titanium tin oxide (TiSn2O4) (P4_2/mbc, #135) by DFT-HSE06 → calculated lowest direct bandgap 1.99 eV [measured: optical gap = 1.5 eV (roughly, the onset of the photovoltage, at an unstated temperature, by surface photovoltage spectroscopy, on a powder)]